First-principles data

Compound, Space group, Case, Method, Remark, Result, observed
ordered Mg0.4Zn0.2Cd0.4O, Imm2, -, DFT (PBEsol), -, conduction-band effective mass 0.18 m_0, -
La2YNi2, Cmmm, -, HSE06 hybrid DFT, -, frequency of the lowest Γ-point optical mode (negative values denote imaginary frequencies) 71.43 cm^-1, -
seleninyl difluoride, P21/m, at 2 GPa, r2SCAN+D3(BJ), -, volume 14 Å3/atom, SeOF2 (Pca21) at ambient pressure: volume 16.44 Å³/atom (diffraction)
elpasolite-type Cs2NaAlF6, -, +1% biaxial strain in the (001) plane, DFT-LDA, -, calculated band gap Eg 7.2 eV, -
Ga3BN2P2, P-4m2, -, r2SCAN meta-GGA, doubtful, hole effective mass (harmonic mean over directions) 0.284 m_0, -
Au3Cu2, Immm, -, DFT (PBEsol), -, volume 15 Å3/atom, -
CaCu2, Imma, -, HISS, -, calculated band gap Eg 0.0 eV, -
MgLiCuSnS4, I-4, -, SevenNet-l3i5 (machine-learned potential), -, frequency of the lowest Γ-point optical mode (negative values denote imaginary frequencies) 78.48 cm^-1, -
Cd6HgS6Se, R3m, -, DFT-LDA, doubtful: it includes the strain energy of another functional's geometry, formation energy per atom -0.6 eV/atom, -
Zr4RuCu, Cmmm, -, DFT (PBEsol), -, average DOS within approximately ±0.2 eV of the Fermi level 0.633 states/eV per atom, -
B4PAs2Sb, Pmm2, -, PET-MAD-S 1.6 (machine-learned potential), without LO-TO splitting, highest phonon wavenumber at q = 0 (without LO–TO splitting) 743 cm^-1, -
Rb2SnH6, P-3m1, -, OFR2, -, volume 15 Å3/atom, -